Simulation summary

MgZn$_{2}$S$_{2}$Se (No. 8), neutral Zn vacancy (V$_{Zn}$) (next to 2 S and 2 Se), 36-site supercell by DFT-LDA (remark: doubtful: the moment doesn't fit the electron count, so bands are partly filled on this k-mesh) -> net spin moment of the cell 1.283 μB, largest spin moment on one atom 0.259 μB
Ca$_{2}$FeIr$_{4}$Ge$_{3}$ (No. 115), neutral native Ge interstitial (Ge$_{i}$), 30-atom cell, μ$_{i}$ = μ$_{i}$(pure element) by GGA-PBEsol (remark: not the ground state) -> formation energy 1.2 eV
Rb$_{2}$LiAlH$_{6}$ (No. 225), (110) slab, film thickness 5.6 Å by DFT-LDA (remark: doubtful: it includes the strain energy of another functional's geometry) -> surface energy 0.5 J/m2
Sc$_{2}$AsSe (No. 123), neutral As on the Se site (As$_{Se}$), 32-atom cell, μ$_{i}$ = μ$_{i}$(pure element) by r2SCAN meta-GGA -> formation energy 0.4 eV
Ti$_{2}$Ta$_{4}$Nb (No. 2), neutral Ta on the Ti site (Ta$_{Ti}$), 35-site supercell by r2SCAN meta-GGA -> mean outward shift of the defect site's first shell of neighbours 0.001 Å, largest shift of a host atom 0.046 Å
MnAsSe2S2 (P-1) by rev-vdW-DF2 -> density of states within about 0.4 eV of the Fermi level 0.352 states/eV per atom, spin polarisation near the Fermi level -9.86 %, largest spin moment on one atom 2.576 μB, energy of mixing from MnAsSe4 and MnAsS4 in the C2/m structure 7.711 meV/atom
SrCaAg (No. 107), (100) slab, film thickness 5.7 Å by SevenNet-0 (machine-learned potential) -> surface energy 0.4 J/m2
ordered CuInSe$_{0.25}$S$_{1.75}$ (No. 44) by r2SCAN+D3(BJ) (remark: doubtful: it includes the strain energy of another functional's geometry) -> energy of mixing from CuInS2 and CuInSe2 in the P-4m2 structure 3.057 meV/atom
Bi4Ge3O12 (I-43d), Si substituting for Ge, 1 in 6 by HISS -> theoretical widest gap near the Fermi level 5.770 eV, theoretical gap between filled and empty levels 5.770 eV [expt.: undoped Bi4Ge3O12 (eulytite, I-43d): band gap = 4.1 eV (298 K, approximate)]
Ru (ruthenium) (No. 166), (0001) slab, film thickness 10.7 Å by HISS -> density of states within about 0.2 eV of the Fermi level 0.812 states/eV per atom
C15 NbCo2 (Fd-3m), Bi substituting for Nb, 1 in 8 by rSCAN -> density of states within about 0.4 eV of the Fermi level 1.378 states/eV per atom
AlN (P42/mnm) by DFT-LDA -> theoretical smallest direct gap 3.940 eV [expt.: AlN (F-43m): smallest direct gap = 5.93 eV (film, spectroscopic ellipsometry)]
ordered K$_{0.2}$Na$_{0.8}$I (No. 71), neutral K on the Na site (K$_{Na}$) (site 1 of 2), 30-atom cell, μ$_{i}$ = μ$_{i}$(pure element) by GGA-PBEsol -> formation energy -0.3 eV
La$_{3}$Rh$_{2}$In$_{3}$ (No. 12), (010) slab, film thickness 9.6 Å by HSE06 hybrid DFT (remark: doubtful: it includes the strain energy of another functional's geometry) -> surface energy 1.2 J/m2
Cd2Si2PAs3 (C2) by r2SCAN meta-GGA -> elastic Debye temperature 321.6 K
Ru2Ir3Co2 (C2/m) by GGA-PBEsol -> volume 13 Å³/atom
GaAl$_{2}$N$_{3}$ (No. 157), (10$\bar{1}$0) slab, film thickness 4.7 Å by HSE06 hybrid DFT (remark: doubtful: it includes the strain energy of another functional's geometry) -> surface energy 2.3 J/m2
Hf2PtS4Se2 (P3m1), neutral S vacancy (site 4 of 4), 36-atom cell by rVV10 (remark: doubtful: the moment doesn't fit the electron count, so bands are partly filled on this k-mesh) -> theoretical gap between filled and empty levels 0.000 eV
ordered Cd$_{0.75}$Zn$_{0.25}$S (No. 38), neutral S vacancy (V$_{S}$) (next to 2 Cd and 2 Zn), 32-atom cell, μ$_{i}$ = μ$_{i}$(pure element) by PET-MAD-S 1.6 (machine-learned potential) -> formation energy 3.4 eV
La$_{3}$Y$_{2}$Au$_{3}$ (No. 71), (001) slab, film thickness 10.9 Å by r2SCAN meta-GGA -> density of states within about 0.2 eV of the Fermi level 1.361 states/eV per atom
Sr$_{2}$Sb$_{2}$Te (No. 139), (101) slab, film thickness 4.2 Å by HSE06 hybrid DFT (remark: doubtful: it includes the strain energy of another functional's geometry) -> surface energy 0.3 J/m2
LuVNO (No. 123) by r2SCAN meta-GGA -> largest spin moment on one atom 2.411 μB
Ru$_{2}$CoNiGe$_{4}$ (No. 8), (010) slab, film thickness 7.5 Å by HSE06 hybrid DFT (remark: doubtful: it includes the strain energy of another functional's geometry) -> surface energy 1.7 J/m2
chalcopyrite-type CuPN$_{2}$, substitutional As impurity at the N site (As$_{N}$), on 1 of 20 sublattice sites by HSE06 hybrid DFT -> theoretical widest gap near the Fermi level 2.425 eV, theoretical gap between filled and empty levels 2.425 eV